Simulation summary

formula & space group & system & method & cell volume per atom [Å³ per atom] & measured \\
\hline
barium strontium bismuth oxide BaSrBi4O12 & C2/m & biaxial ε_∥ = -0.8%, (001) plane & PET-OMat-S (machine-learned potential) & 17.4 & - \\
Ge3P4 & P-43m & - & PBEsol+D3 & 19.5 & - \\
CoNiPd4 & Amm2 & - & r²SCAN & 13.9 & - \\
Ag2SeSrTe & P3m1 & - & PBEsol & 25.8 & - \\
HgZn3S4 & P3m1 & - & CHGNet 0.3.0 (machine-learned potential) & 21.8 & - \\
Sr4TeSe3 & Imma & - & PET-MAD-S 1.6+D3(BJ) (machine-learned potential) & 31.9 & - \\
C16H24Cl2N2O4 & P-1 & -2% biaxial strain in the (001) plane & rVV10 & 8.4 & unstrained C16H24Cl2N2O4 (P-1): volume = 8.71 Å³/atom (100 K, diffraction) \\
paramontroseite vanadium dioxide & Pnma & - & r²SCAN & 10.5 & volume = 11.21 Å³/atom (diffraction) \\
Co-Fe compound CoFe6 & R-3m & - & MACE-MPA-0 (machine-learned potential) & 11.8 & - \\
Co-Cu-Ni compound Co3CuNi2 & P3m1 & - & MACE-MPA-0 (machine-learned potential) & 11.1 & - \\
strontium lanthanum zinc silicide SrLaZn2Si2 & P-3m1 & biaxial ε_∥ = +1.5%, (0001) plane & BLYP & 25.1 & - \\
manganese copper antimonide Mn2Cu9Sb & P4/mmm & under 1.5 GPa & PET-OMat-S (machine-learned potential) & 13.1 & - \\